DFT results

tetragonal ordered Mg0.2Cd0.8Se (I-4m2, tetragonal) | vdW-DF-cx | cell volume per atom 28 Å^3/atom
trigonal ZrSnSe4 (P-3m1, trigonal), (0001) plane strained biaxially by -1.2% | PBE+D3(BJ) | cell volume per atom 24 Å^3/atom
trigonal TiSnSSe3 (P3m1, trigonal) | SevenNet-l3i5+D3(BJ) (machine-learned potential) | cell volume per atom 23 Å^3/atom
hexagonal ordered GaTe0.5Se0.5 (P-6m2, hexagonal), P-6m2-type order, 30% pairs of dissimilar atoms | PBE+D3(BJ) | cell volume per atom 27 Å^3/atom
cubic ordered In0.75Ga0.25P (P-43m, cubic) | SCAN | cell volume per atom 24 Å^3/atom
HfReS2Te2 (Imm2) | GGA-PBE | cell volume per atom 25 Å^3/atom
tetragonal BaSrAl7Ge (P4mm, tetragonal) | PET-OMat-S (machine-learned potential) | cell volume per atom 23 Å^3/atom
tetragonal ordered Nb0.5Ta0.5C (P4/mmm, tetragonal) | GGA-PBE | cell volume per atom 11 Å^3/atom
LaBa2Cu3O7 (Pmmm) | MACE-MPA-0 (machine-learned potential) | cell volume per atom 14 Å^3/atom
hexagonal LiO (P-62m, hexagonal) | GGA-PBEsol | cell volume per atom 8 Å^3/atom [experimental value: LiO (P63/mmc): volume 8.37 Å³/atom (diffraction)]
trigonal ordered Hg0.5Cd0.5Se (P3m1, trigonal) | GGA-PBE | cell volume per atom 30 Å^3/atom
ZrGe2SiO8 (Immm) | GGA-PBE | cell volume per atom 10 Å^3/atom
rhombohedral Ba2N (R-3m, rhombohedral) | rSCAN | cell volume per atom 35 Å^3/atom [experimental value: volume 35.03 Å³/atom (293 K, diffraction)]
monoclinic MgAg2SnSe4 (C2/m, monoclinic) | GGA-PBE | cell volume per atom 23 Å^3/atom
trigonal SnSi2 (P3m1, trigonal) | GGA-PBEsol | cell volume per atom 24 Å^3/atom
monoclinic Zr3TiO6Te2 (Pm, monoclinic) | GGA-PBE | cell volume per atom 17 Å^3/atom
rhombohedral GaBAs2 (R3m, rhombohedral), (0001) plane strained biaxially by +1.5% | GGA-PBEsol | cell volume per atom 19 Å^3/atom
tetragonal GaPO4 (I-4, tetragonal) | MACE-MPA-0 (machine-learned potential) | cell volume per atom 16 Å^3/atom [experimental value: GaPO4 (P3121): volume 12.60 Å³/atom (173 K, diffraction)]
rhombohedral BiFeO3 (R3c), +2.25% biaxial strain in the (0001) plane | SevenNet-l3i5 (machine-learned potential) | cell volume per atom 13 Å^3/atom [experimental value: unstrained BiFeO3 (R3c): volume 12.36 Å³/atom (296 K, diffraction)]
2H-SiC (P63mc), started as wurtzite | GGA-PBE | cell volume per atom 11 Å^3/atom [experimental value: volume 10.34 Å³/atom (diffraction)]
tetragonal Ta2Co (I4/mcm, tetragonal) | EAM (force field) | cell volume per atom 16 Å^3/atom [experimental value: volume 15.49 Å³/atom (diffraction)]
rhombohedral Mg4Zn3O7 (R-3m, rhombohedral), (0001) plane strained biaxially by +2.4% | GGA-PBE | cell volume per atom 10 Å^3/atom
orthorhombic Fe3NiB2 (Fmm2, orthorhombic), -3% [001] uniaxial strain | MACE-MPA-0 (machine-learned potential) | cell volume per atom 9 Å^3/atom
tetragonal ordered HgBr0.5I0.5 (I4mm, tetragonal) | SevenNet-0 (machine-learned potential) | cell volume per atom 38 Å^3/atom
trigonal ordered In0.5Ga0.5N (P3m1, trigonal), under 6 GPa pressure | GGA-PBE | cell volume per atom 13 Å^3/atom
tetragonal Ag2InGaS4 (I-4, tetragonal), -1.6% [001] uniaxial strain | GGA-PBE | cell volume per atom 24 Å^3/atom
trigonal In3Al3AsSb5 (P3m1, trigonal) | LDA | cell volume per atom 30 Å^3/atom
beta-quartz SiO2, +2% [0001] uniaxial strain | rigid-ion Morse (force field) | cell volume per atom 14 Å^3/atom [experimental value: unstrained SiO2 (P6222): volume 13.23 Å³/atom (diffraction)]
orthorhombic TiGe3O8 (Immm, orthorhombic) | r²SCAN | cell volume per atom 10 Å^3/atom
β-Ti3Au (Pm-3n, cubic) | GGA-PBEsol | cell volume per atom 16 Å^3/atom [experimental value: volume 16.54 Å³/atom (diffraction)]
orthorhombic Ta2O5 (Pmm2, orthorhombic), (001) plane strained biaxially by +1% | GGA-PBEsol | cell volume per atom 13 Å^3/atom [experimental value: unstrained Ta2O5 (Pmmm): volume 12.73 Å³/atom (diffraction)]
tetragonal Ba3ZrTi2O9 (P4/mmm, tetragonal), (001) plane strained biaxially by -2.4% | GGA-PBEsol | cell volume per atom 13 Å^3/atom